HSE06@PBE run on MgZn2O3 in #156 finished: theoretical widest gap in the density of states around EF = 3.109 eV, theoretical HOMO-LUMO gap = 3.109 eV; vs measured: MgZn2O3 (alloy, P63mc): band gap 3.99 eV (film, optical transmission)
PBEsol run on Mg2SnSiN4 in #40 finished: theoretical widest gap in the density of states around EF = 0.815 eV, theoretical HOMO-LUMO gap = 0.815 eV
vdW-DF-C09 run on ScCdInO4 in #160, neutral native cadmium interstitial, 28 atoms/cell finished: theoretical widest gap in the density of states around EF = 0.733 eV, theoretical HOMO-LUMO gap = 0.463 eV
HSE06 run on ZrS2, As substituting for S in a sheet, under +1% of biaxial strain in its plane, 12.5% As (remark: doubtful: the k-mesh, or the interpolation on it, may be too coarse) finished: theoretical widest gap in the density of states around EF = 1.174 eV
r²SCAN+rVV10+SOC run on MgHgZnTe3 in #156 finished: theoretical widest gap in the density of states around EF = 0.547 eV, theoretical HOMO-LUMO gap = 0.547 eV
PBE run on MgCdZnO3 in P1, N substituting for O (next to 1 Cd and 3 Mg), 1 in 12 finished: theoretical widest gap in the density of states around EF = 0.443 eV, theoretical HOMO-LUMO gap = 0.000 eV
PBEsol run on rhombohedral boron carbide, nitrogen at the carbon position (2-fold site), substituted fraction x = 1/12 (remark: doubtful) finished: theoretical widest gap in the density of states around EF = 0.484 eV; vs measured: undoped B4C (R-3m): band gap 2.09 eV (boron carbide, exact stoichiometry not stated; later revised value)
PBEsol+D3 run on chalcopyrite lithium gallium selenide finished: theoretical widest gap in the density of states around EF = 2.194 eV, theoretical HOMO-LUMO gap = 2.194 eV; vs measured: band gap 3.3 eV (powder, diffuse reflectance)
BLYP run on Li2TaNbO6 in #146, neutral antisite tantalum on the lithium sublattice (site 1 of 2), 40 atoms/cell finished: theoretical widest gap in the density of states around EF = 2.739 eV, theoretical HOMO-LUMO gap = 0.000 eV
r²SCANh run on Na3ScCl6 in #14 finished: theoretical widest gap in the density of states around EF = 5.417 eV, theoretical HOMO-LUMO gap = 5.417 eV
HSE06@PBE run on Ga2Al5As5Sb2 in #160 finished: theoretical widest gap in the density of states around EF = 0.884 eV, theoretical HOMO-LUMO gap = 0.884 eV
PBE run on chalcopyrite CuGaSe2 in I-42d finished: theoretical widest gap in the density of states around EF = 0.336 eV, theoretical HOMO-LUMO gap = 0.336 eV; vs measured: band gap 1.68 eV (chalcopyrite, 300 K)